DFT results

1. trigonal NbWMo2Se8 (#156), 2 GPa: PBE+D3(BJ) atomic volume 19.3 Å^3/atom
2. Pd2GeAl (C222): BLYP density of states within about 0.2 eV of the Fermi energy 0.447 states/eV per atom, mean magnitude of the group velocity on the Fermi surface 5.997 10⁵ m/s
3. antifluorite Mg2C, uniaxially strained by -3.6% along [001]: PBE0@PBE computed minimum direct band gap 3.033 eV
4. Ag2PdSn (Pm), -0.5% biaxial strain in the (100) plane: LAK density of states within about 0.2 eV of the Fermi energy 0.338 states/eV per atom
5. GeSe, two-dimensional (2D) nanosheet, biaxial strain ε_∥ = +0.8%: LDA electron affinity χ 3.64 eV
6. cubic Ag3NbSe4 (#215): PBE+D3(BJ)-ATM bulk elastic modulus 25 GPa
7. Sn2Ge2STe3 (Cm), -2% biaxial strain in the (010) plane: PBE lattice parameter along the a axis 7.541 angstrom, b lattice parameter 4.320 angstrom, lattice parameter c 14.00 angstrom, calculated density 5.934 g cm⁻³, mean nearest-neighbour distance 2.817 angstrom, shortest Sn nearest-neighbour distance 2.744 angstrom
8. PbCdSeTe (R3m), at 3 GPa: r²SCAN lattice parameter along the a axis 4.260 angstrom, lattice parameter c 20.82 angstrom, calculated density 8.009 g cm⁻³, mean nearest-neighbour distance 2.937 angstrom, shortest Se nearest-neighbour distance 2.850 angstrom, maximum first-shell bond length around selenium 3.049 angstrom
9. orthorhombic Ba2SrTi3O9 (#38), -1% isotropic strain within the (001) plane: rigid-ion Morse (force field) (remark: doubtful) strain-induced change in total energy 2.779 meV per atom, average in-plane stress (tensile positive) -3.605 GPa
10. wurtzite AlAs (#186), lattice parameters set to GaAs values: PBE bulk elastic modulus 63 GPa; vs expt.: unstrained AlAs (cubic, F-43m): bulk modulus 78 GPa
11. orthorhombic Sm2CoO4 (#64): PBE+U lattice parameter along the a axis 5.345 angstrom, b lattice parameter 12.05 angstrom, lattice parameter c 5.724 angstrom
12. Si3CO8 (C2): PBE hole effective mass m_h* harmonically averaged over directions 2.256 m_e
13. ZnSn2CdO4 (P4mm): PBE heat of formation -1.24 eV per atom
14. Nb4As2O (P-6m2): MACE-MPA-0 (machine-learned potential) (remark: without LO-TO splitting) highest optical phonon frequency at Γ 382 1/cm
15. monoclinic Ta3W2C5 (#12): PET-OMat-S (machine-learned potential) lowest optical phonon frequency at Γ (imaginary shown as negative) -31.24 1/cm
16. monoclinic RuPdNi2Ge4 (#6), +1% isotropic strain within the (001) plane: r²SCAN computed E_g 0.00 eV
17. hexagonal ScN (#187): PBE atomic volume 11.8 Å^3/atom; vs expt.: ScN (Fm-3m): volume 11.46 Å³/atom (diffraction)
18. Cd2Si2As3I3 (Cm), on the lattice of Cd2Si2As3Br3: rev-vdW-DF2 mean nearest-neighbour distance 2.677 angstrom, I-site bond distance averaged over the first neighbor shell 2.904 angstrom
19. Rh2O3(II)-type In2O3, -1% isotropic strain within the (100) plane: PBE lattice parameter along the a axis 8.176 angstrom, b lattice parameter 5.537 angstrom, lattice parameter c 5.628 angstrom, calculated density 7.237 g cm⁻³, mean nearest-neighbour distance 2.158 angstrom, shortest In nearest-neighbour distance 2.152 angstrom; vs expt.: In2O3 (Pbcn): a = 7.929, b = 5.482, c = 5.59 Å (powder, on the paper's own axes); unstrained In2O3 (D5_3, Ia-3): density 7.179 g/cm³
20. orthorhombic In5P2As3 (#44): PBE maximum first-shell bond length around indium 2.676 angstrom
21. ScGe2SbS5, two-dimensional (2D) nanosheet, biaxial strain ε_∥ = +0.5%: PBE mean nearest-neighbour distance 2.651 angstrom, out-of-plane distance between the outermost atoms 12.42 angstrom, shortest Sb nearest-neighbour distance 2.653 angstrom, maximum first-shell bond length around antimony 2.909 angstrom
22. trigonal Ga2PAs (#156): PBEsol atomic volume 21.3 Å^3/atom
23. tetragonal Ti2Hf2VN5 (#107): PET-OMat-S (machine-learned potential) atomic volume 10.5 Å^3/atom
24. monoclinic Cr5MnO12 (#5): PBE+U net magnetic moment μ 0.72 μB per atom